Simulation summary

## WHfSTe3 [P3m1], V substituting for Hf, 1 in 4
rev-vdW-DF2 results
lattice constant a: 3.561 Å
lattice constant c: 13.63 Å
mean distance from the doped site to its 3 nearest neighbours: 2.456 Å
change in volume per atom: -2.505 %

## NbZr2CN2 [Cm, No. 8]
DFT-PBEsol results
lattice constant a: 10.58 Å
lattice constant b: 5.992 Å
lattice constant c: 5.495 Å
density: 6.975 g/cm³
mean distance to the nearest neighbour: 2.167 Å
β of the conventional cell: 120.5 °

## Ga4TeSe2S [P3m1]
r2SCAN+D3(BJ) results
lattice constant a: 3.794 Å
lattice constant c: 16.12 Å

## CeCu2SiGe [I4mm]
DFT-PBEsol results
lattice constant a: 4.068 Å
lattice constant c: 9.839 Å

## Ta2O5 [Pmmn]
DFT-r2SCAN results
lattice constant a: 3.844 Å
lattice constant b: 13.04 Å
lattice constant c: 3.874 Å
density: 7.557 g/cm³
mean distance to the nearest neighbour: 1.916 Å
shortest distance between two atoms: 1.882 Å
observed: Ta2O5 (phase not stated): density = 8.2 g/cm³ (printed as specific gravity)

## ordered Hg0.5Zn0.5S0.5Te0.5 [Pmm2, No. 25], aluminum-on-zinc substitution, 1 in every 8 substituted
DFT-PBE results
lattice constant a: 4.208 Å
lattice constant b: 4.365 Å
lattice constant c: 6.152 Å
mean distance from the doped site to its 4 nearest neighbours: 2.493 Å
change in volume per atom: 0.993 %

## ordered Si2.5Ge0.5N4 [Pm, No. 6], oxygen-on-nitrogen substitution (site 3 of 8), 1 in every 16 substituted
DFT-PBE results
lattice constant a: 7.851 Å
lattice constant b: 2.951 Å
lattice constant c: 7.798 Å
mean distance from the doped site to its 3 nearest neighbours: 1.878 Å
change in volume per atom: 2.058 %

## 6R-CaSi2 [R-3m, No. 166], gallium-on-silicon substitution (site 1 of 2), 1 in every 16 substituted
DFT-r2SCAN results
lattice constant a: 3.885 Å
lattice constant c: 30.35 Å
mean distance from the doped site to its 3 nearest neighbours: 2.412 Å
change in volume per atom: 0.852 %

## ordered Hf0.5Ti0.5H2 [R-3m, No. 166]
DFT-PBE results
lattice constant a: 3.303 Å
lattice constant c: 15.38 Å
density: 7.899 g/cm³
mean distance to the nearest neighbour: 1.947 Å
shortest distance between two atoms: 1.899 Å

## CuSn2O3 [P4/nmm, No. 129]
rev-vdW-DF2 results
lattice constant a: 3.837 Å
lattice constant c: 13.71 Å
density: 5.741 g/cm³
mean distance to the nearest neighbour: 2.151 Å
mean spacing of the layers: 13.71 Å

## Hf2ZrSe5Te [P3m1], Bi substituting for Te, 1 in 4
PBE+D3(BJ) results
lattice constant a: 3.722 Å
lattice constant c: 18.62 Å
mean distance from the doped site to its 3 nearest neighbours: 3.072 Å
change in volume per atom: -0.333 %

## ordered Si0.5Ge0.5 [Cm, No. 8], boron-on-silicon substitution (site 4 of 5), 1 in every 15 substituted
DFT-PBEsol results
lattice constant a: 6.741 Å
lattice constant b: 3.895 Å
lattice constant c: 15.99 Å
mean distance from the doped site to its 4 nearest neighbours: 2.089 Å
change in volume per atom: -3.074 %

## Ti4Al2CN [P-3m1], Sn substituting for Al, 1 in 8
DFT-PBEsol results
lattice constant a: 3.012 Å
lattice constant c: 13.60 Å
mean distance from the doped site to its 12 nearest neighbours: 2.941 Å
change in volume per atom: 0.761 %

## Pd6Ge2Si [P3, No. 143]
DFT-PBEsol results
lattice constant a: 6.595 Å
lattice constant c: 3.473 Å

## TiN, tungsten-on-titanium substitution, 1 in every 16 substituted
DFT-PBE results
lattice constant a: 4.253 Å
mean distance from the doped site to its 6 nearest neighbours: 2.152 Å
change in volume per atom: 0.395 %

## ordered W0.5Mo0.5Se1.5Te0.5 [P3m1, No. 156]
rev-vdW-DF2 results
lattice constant a: 3.359 Å
lattice constant c: 26.60 Å

## TiTaAlC [P-3m1]
DFT-PBEsol results
lattice constant a: 3.053 Å
lattice constant c: 13.76 Å

## Pd, (001) film, about 10 Å thick
DFT-PBE results
lattice constant a: 2.786 Å
mean distance to the nearest neighbour: 2.768 Å
height between the outermost atoms: 7.798 Å

## InLiO2 [R-3m, No. 166]
DFT-PBEsol results
lattice constant a: 3.176 Å
lattice constant c: 14.96 Å
density: 5.865 g/cm³
mean distance to the nearest neighbour: 2.206 Å
shortest distance between two atoms: 2.194 Å

## PtCaSi3 [I4mm, No. 107], strontium-on-calcium substitution, 1 in every 5 substituted
DFT-r2SCAN results
lattice constant a: 4.248 Å
lattice constant c: 9.856 Å
mean distance from the doped site to its 17 nearest neighbours: 3.277 Å
change in volume per atom: 1.079 %

## ordered Mg0.5Zn0.5O [P3m1, No. 156], indium-on-magnesium substitution, -1% biaxial strain in the (0001) plane, 1/9 doping
DFT-PBE results
lattice constant a: 3.267 Å
lattice constant c: 5.350 Å
mean distance from the doped site to its 4 nearest neighbours: 2.115 Å
change in volume per atom: 1.724 %

## ordered Ca0.75Sr0.25 [Pm-3m, No. 221]
DFT-r2SCAN results
lattice constant a: 5.709 Å

## ordered BiSbSe0.5Te2.5 [Cm, No. 8], tin-on-bismuth substitution (site 1 of 2), 1 in every 6 substituted
PBE+D3(BJ) results
lattice constant a: 7.400 Å
lattice constant b: 4.266 Å
lattice constant c: 19.97 Å
mean distance from the doped site to its 6 nearest neighbours: 3.111 Å
change in volume per atom: -0.985 %

## Zr2Hf2CN3 [C2/m, No. 12]
DFT-PBE results
lattice constant a: 5.633 Å
lattice constant b: 3.250 Å
lattice constant c: 10.79 Å
density: 10.13 g/cm³
mean distance to the nearest neighbour: 2.272 Å
mean distance from C to its 6 nearest neighbours: 2.294 Å

## Zr2Hf2N3 [R3m, No. 160], oxygen-on-nitrogen substitution (next to 3 Hf and 3 Zr), biaxially strained by -0.8% in the ordered crystal's own (0001) plane, 1 out of 12
DFT-PBE results
lattice constant a: 3.195 Å
lattice constant c: 32.13 Å
mean distance from the doped site to its 6 nearest neighbours: 2.349 Å
change in volume per atom: 0.052 %

## B2NP [R3m], Ge substituting for B (next to 1 N), 1 in 26
DFT-r2SCAN results
lattice constant a: 2.933 Å
lattice constant c: 14.56 Å
mean distance from the doped site to its nearest neighbour: 1.846 Å
change in volume per atom: 2.736 %

## La2MgGeO6 [Pmm2, No. 25]
DFT-PBE results
lattice constant a: 3.839 Å
lattice constant b: 7.529 Å
lattice constant c: 4.622 Å

## LaNbO4 [I41/a]
DFT-PBEsol results
lattice constant a: 5.368 Å
lattice constant c: 11.49 Å
density: 5.937 g/cm³
mean distance to the nearest neighbour: 1.969 Å
mean distance from La to its 8 nearest neighbours: 2.483 Å
observed: LaNbO4 (monoclinic, C2/c): density = 5.906 g/cm³ (powder, X-ray density, XRD unit cell)

## CdPbSeTe [Cm, No. 8]
DFT-PBE results
lattice constant a: 7.558 Å
lattice constant b: 4.361 Å
lattice constant c: 7.536 Å
density: 7.468 g/cm³
mean distance to the nearest neighbour: 3.005 Å
mean distance from Se to its 6 nearest neighbours: 3.022 Å

## ordered Ge1.5Si1.5C [Pmm2, No. 25]
DFT-PBEsol results
lattice constant a: 3.414 Å
lattice constant b: 3.567 Å
lattice constant c: 20.39 Å

## zinc-blende SiC
DFT-r2SCAN results
lattice constant a: 4.355 Å
observed: a = 4.359 Å (3C cubic zincblende, powder diffraction reference card)

## Nb3Sb [P42/mmc, No. 131], titanium-on-niobium substitution (site 2 of 2), -1.6% equibiaxial strain parallel to (001), Ti doping level 8.33%
DFT-PBEsol results
lattice constant a: 5.151 Å
lattice constant c: 5.281 Å
mean distance from the doped site to its 14 nearest neighbours: 3.007 Å
change in volume per atom: -0.277 %